DFT results

CuO (P4/nmm) was studied in rev-vdW-DF2, where its volume equals 11.8 Å³/atom. In the lab, CuO (C2/c) shows a volume of 9.85 Å³/atom (diffraction).
ordered Ta₀.₅Nb₀.₅WO₄ (Cmm2) was studied in r²SCAN, where its volume equals 11.5 Å³/atom.
Within PBE+D3(BJ), ordered W₀.₇₅Mo₀.₂₅S₂ (P-6m2) (+4.5% isotropic strain within the (0001) plane) is found to have a strain normal to the (0001) plane of -1.389 %.
MgSnO2 (P4/nmm) was studied in mBJ, where its theoretical band gap equals 2.78 eV.
Within PW91, GaAlAs2 (Cm) (-0.8% uniaxial strain along [100]) is found to have a mean electron mass of 0.07 m_e.
Within GGA-PBE, AgS (F-43m) is found to have a density of states within about 0.2 eV of the Fermi level of 0.946 states/eV per atom and a mean Fermi velocity of 4.562 10⁵ m/s.
Within revPBE, ZrVN₂ (P4/mmm) is found to have a density of states within about 0.2 eV of the Fermi level of 0.701 states/eV per atom, a mean Fermi velocity of 3.984 10⁵ m/s, a spin polarisation near the Fermi level of 42.71 % and a largest spin moment on one atom of 1.043 μB.
cubic perovskite SrSnO₃ (-2% axial strain in the [111] direction) was studied in TPSS, where its volume equals 13.5 Å³/atom. As measured, unstrained SrSnO3 (Pnma) has a volume of 13.13 Å³/atom (diffraction).
Within GFN1-xTB (tight binding), B6N5P (Cm) is found to have a shear modulus (Hill average) of 271.5 GPa, a Young's modulus (Hill average) of 633.5 GPa, a Poisson's ratio (Hill average) of 0.167, a Vickers hardness (empirical estimate) of 41.00 GPa and a longitudinal speed of sound in a polycrystal of 14.27 km/s.
Within GGA-PBEsol, alpha-quartz SiO2 (P3221) (-0.5% biaxial strain in the (0001) plane) is found to have a mean electron mass of 0.50 m_e. Experimentally, SiO2 (amorphous) has an electron mass of 0.5 m_e (film, tunnelling effective mass, thermally grown thin oxide, Fowler-Nordheim tunnelling).
MoCSi (I4mm) was studied in PET-OMAD-S (machine-learned potential) (remark: without LO-TO splitting), where its top optical phonon equals 494 cm-1.
Within GGA-PBEsol, Si8Ge7C (F-43m) (+2% biaxial strain in the (001) plane) is found to have a theoretical band gap of 0.00 eV.
Within PET-OMat-S (machine-learned potential), In₃P₂Sb (Imm2) (remark: without LO-TO splitting) is found to have a top optical phonon of 300 cm-1. Measurements on In3P2Sb (alloy, F-43m) find a highest zone-centre phonon of 295 cm⁻¹ (film, room-temperature Raman scattering).
YSc2InN4 (P2/m) was studied in GGA-PBEsol, where its volume equals 12.3 Å³/atom.
Li₂PbSn (P4/mmm) (-3% axial strain in the [110] direction) was studied in MACE-MPA-0 (machine-learned potential), where its energy relative to the unstrained cell equals 1.711 meV/atom and its uniaxial stress, positive in tension equals -0.849 GPa.
Ga₂AlBP₄ (Pm) (-1.5% isotropic strain within the (001) plane) was studied in GGA-PBEsol, where its longest distance from Al to its first shell of neighbours equals 2.362 Å and its strain normal to the (001) plane equals 0.850 %.
Bi2Te3 (R-3m) (+0.75% biaxial strain in the (0001) plane) was studied in MS2, where its theoretical band gap equals 0.22 eV. As measured, unstrained Bi2Te3 (R-3m) has a band gap of 0.15 eV (0 K).
Within GGA-PBEsol, Pt₂Si (Fm-3m) is found to have a density of states within about 0.2 eV of the Fermi level of 0.550 states/eV per atom and a mean Fermi velocity of 5.064 10⁵ m/s.
ZrNbTi₂Si₄ (Pmm2) was studied in PET-MAD-S 1.6 (machine-learned potential) (remark: without LO-TO splitting), where its top optical phonon equals 392 cm-1.
Within HSE06@PBE, ordered Mg₀.₅Cd₀.₅SnO₂ (Pm) (under 12 GPa pressure) is found to have a theoretical band gap of 0.87 eV.
Within GGA-PBE, a 2D form of ordered Ta₂Se₀.₅Te₀.₅ is found to have a work function of 3.77 eV.
Within PET-OMat-S (machine-learned potential), PtCoGeSi (P4mm) is found to have a shear modulus (Hill average) of 55.48 GPa, a Young's modulus (Hill average) of 150.4 GPa, an elastic constant C11 of 191.6 GPa, an elastic constant C12 of 158.4 GPa, an elastic constant C13 of 149.4 GPa and an elastic constant C33 of 288.7 GPa.
Within GGA-PBE, CrAl5 (P6322) (+0.75% biaxial strain in the (0001) plane) is found to have a lattice constant a of 4.865 Å, a lattice constant c of 8.730 Å, a density of 3.469 g/cm³, a mean distance to the nearest neighbour of 2.713 Å, a shortest distance from Cr to its first shell of neighbours of 2.707 Å and a longest distance from Cr to its first shell of neighbours of 2.809 Å.
cubic AgTaO₃ was studied in AM05, where its mean electron mass equals 0.34 m_e.